Calculated properties

FeAlRh2O6 (space group Pmma) by r2SCAN+U => spin-spiral energy gain over the lowest collinear state 0.0 meV per magnetic atom, fraction of the spin-twist energy cost canceled by competing exchange interactions 20 %, angle away from parallel or antiparallel alignment for the spiral's nearest rotating spins 0.00 °, twist rate of the spin spiral 0 ° per nm
lithium tetrahydroborate (space group #62) by r²SCAN => magnetic moment per atom 0.00 Bohr magnetons per atom
CoRu4Rh3 (space group #187) by r²SCAN => B_0 295 GPa
MgB2C6 (space group #14) by r²SCAN => volume 9.6 Å^3/atom
Mn3Ga (space group #221) by r²SCAN => E(lowest collinear) − E(noncollinear) 80.3 meV per magnetic atom, frozen-geometry noncollinear (NCL) energy gain 79.0 meV per magnetic atom, stabilization energy of the most stable spin configuration found, collinear or not, relative to the trial's own configuration 90.5 meV per magnetic atom, angle between moments on the nearest non-collinearly aligned neighbours 98 °, net magnetisation per magnetic atom with non-collinear spins allowed 1.74 μB, μ₀M (noncollinearity allowed) 1.07 T
CsNa2YBi2 (space group #1) by r²SCAN => volume 40.5 Å^3/atom
Fe3CoB3 (space group #62) by r²SCAN => D_calc 7.29 g/cm^3, E_hull (compound itself excluded from the hull) 31 meV/atom, crystal binding energy relative to isolated atoms 5.56 eV per atom, density of states at the Fermi level 0.52 per eV per atom
Pb2ScOsO6 (space group #146) by r²SCAN => shear modulus μ 21 GPa, Young's modulus E 50 GPa
AgCoF5 (space group #15) by r2SCAN+U+rVV10 => formation energy -1.76 eV per atom
Sc2MoN4 (space group P4/nmm) by r²SCAN => formation energy -1.22 eV per atom
FePd6Au (space group #225) by r²SCAN => formation energy -0.08 eV per atom
ruthenium oxide (space group #87) by r²SCAN => volume 13.2 Å^3/atom [experiment: RuO2 (P42/mnm): volume = 10.46 Å³/atom (diffraction)]
Sr2Ge3 (space group #12) by r²SCAN => D_calc 4.56 g/cm^3, crystal binding energy relative to isolated atoms 3.66 eV per atom, density of states at the Fermi level 0.203 per eV per atom
BaMn3S4 (space group #11) by r²SCAN => max. atomic moment 4.30 μB, saturation magnetization 0.00 T, ferromagnetic stabilization energy relative to the lowest competing magnetic order -120 meV per magnetic atom
InC2 (space group P42/mmc) by r2SCAN+rVV10 => volume 21.0 Å^3/atom
Ag3PtSbTe4 (space group #7) by r2SCAN+rVV10 => formation energy -0.12 eV per atom
RbSrSnNbO6 (space group #216) by r²SCAN => volume 13.3 Å^3/atom
LiMn2Pd3 (space group P2/m) by r²SCAN => max. atomic moment 4.12 μB, saturation magnetization 0.00 T, absolute DOS spin polarization at E_F 0.00 %, ferromagnetic stabilization energy relative to the lowest competing magnetic order -89 meV per magnetic atom
ordered MnGa0.5Al0.5 (space group #123) by r²SCAN => B_0 101 GPa
BeB9O13(OH)3 (space group P1), (100) surface by r²SCAN => surface energy 0.45 J/m²
Cu2MgMn3O8 (space group P4332) by r2SCAN+U => shear modulus μ 68 GPa, Young's modulus E 179 GPa
(100) LiV3Se4 surface (space group #215) by r²SCAN => surface energy 0.44 J/m²
SnSi5 (space group #119) by r²SCAN => D_calc 3.36 g/cm^3, E_hull (compound itself excluded from the hull) 56 meV/atom, crystal binding energy relative to isolated atoms 4.38 eV per atom, density of states at the Fermi level 0.10 per eV per atom
Cr8B (space group #47) by r²SCAN => magnetic moment per atom 0.06 Bohr magnetons per atom